Computed values

formula; space group; case; theory; remark; result; lab value
Ni3HgAlGa; Pmmm, #47; -; GGA-PBEsol; -; density of states within about 0.4 eV of the Fermi level 0.476 states/eV per atom; -
Ta4W2Mo3; P-3m1; -; WC; -; density of states within about 0.2 eV of the Fermi level 0.601 states/eV per atom; -
TlCuSe; P63/mmc, #194; -; GGA-PBEsol; doubtful; "transverse speed of sound in a polycrystal 1.516 km/s; elastic Debye temperature 178.8 K"; -
WMo2Ni2; I4mm, #107; -1.6% uniaxial strain parallel to [001]; r2SCAN+rVV10; -; density of states within about 0.2 eV of the Fermi level 0.306 states/eV per atom; -
Nb3Ag2; P63/mmc, #194; -; GGA-PBEsol; -; formation energy 0.8 eV/atom; -
Mg2YAsO6; R3; -; r²SCAN; -; formation energy -2.7 eV/atom; -
GeNbF6; Fm-3m, #225; -; SOGGA; -; volume 18 Å³/atom; -
CuAlSiTe4; I-4, #82; -; GGA-PBEsol; -; lowest optical phonon at the zone centre (negative if imaginary) 58.64 cm⁻¹; -
ZrSiSe4; I41/a, #88; -; SevenNet-l3i5 (machine-learned potential); -; "elastic constant C44 21.68 GPa; Poisson's ratio (Hill average) 0.350; longitudinal speed of sound in a polycrystal 4.714 km/s; transverse speed of sound in a polycrystal 2.262 km/s; elastic Debye temperature 266.6 K"; -
La2Pt8P; Amm2, #38; -; TPSS; doubtful: it includes the strain energy of another functional's geometry; formation energy -0.9 eV/atom; -
Ca2FeRh3; R-3m, #166; -; SevenNet-0 (machine-learned potential); not the ground state; formation energy -0.4 eV/atom; -
Fe3IrSi4; R3, #146; -; DFT-LDA; -; "density of states within about 0.2 eV of the Fermi level 0.752 states/eV per atom; spin polarisation near the Fermi level 25.73 %; largest spin moment on one atom 0.359 μB"; -
KIn3As2Se2; P-4m2; -; PBEsol+D3(BJ); doubtful: the gap is so narrow that the bands may be inverted; hole mass (harmonic mean over directions) 0.492 m_e; -
MgNbFeAl; F-43m, #216; -; GGA-PBEsol; doubtful; static dielectric constant 69; -
Co2Ag3Ir3; Amm2; on the lattice of Co2Ag3Cu3; HSE; -; magnetic moment 0.9 μB/atom; -
SrCuO2; P4/mmm; on the lattice of SrAgO2; DFT-LDA; -; "density of states within about 0.2 eV of the Fermi level 0.407 states/eV per atom; mean Fermi velocity 3.583 10⁵ m/s"; -
3R-silver gallium oxide; -; +1.6% uniaxial strain parallel to [0001]; HSE; -; volume 12 Å³/atom; unstrained AgGaO2 (Pna21): volume 13.59 Å³/atom (293 K, diffraction)
Hf4FeCuP2; Pm, #6; +1% uniaxial strain parallel to [001]; PBEsol+DMFT; -; "largest lasting moment of a d shell in the paramagnet 0.362 μB; largest instantaneous moment of a d shell 1.769 μB; mass enhancement of the quasiparticles 1.174"; -
Ir3Co; I4/mmm, #139; -1% uniaxial strain parallel to [001]; HSE12s; -; "density of states within about 0.2 eV of the Fermi level 0.415 states/eV per atom; spin polarisation near the Fermi level -1.00 %; largest spin moment on one atom 2.543 μB"; -
β-Mn-type Mo3Al2C; -; -1.6% uniaxial strain parallel to [111]; r²SCAN; doubtful: a reported test of magnetic order or of stability may not show what is said of it; longest distance from Al to its first shell of neighbours 2.966 Å; -
chalcopyrite cadmium tin arsenide; -; -0.75% biaxial strain parallel to (110); PET-OMat-S (machine-learned potential); -; volume 29 Å³/atom; -
U4B3C5; Pmm2; +2.4% uniaxial strain along [100]; r²SCAN; -; "lattice constant a 3.311 Å; lattice constant b 3.611 Å; lattice constant c 11.78 Å; density 12.32 g/cm³; mean distance to the nearest neighbour 1.809 Å; shortest distance from C to its first shell of neighbours 1.475 Å"; -
Ir3Au5; P4/mmm, #123; -; r²SCAN; -; density of states within about 0.2 eV of the Fermi level 1.224 states/eV per atom; -
Ag2PbTe3; Cmc21; -; r²SCAN; -; density of states within about 0.4 eV of the Fermi level 0.539 states/eV per atom; -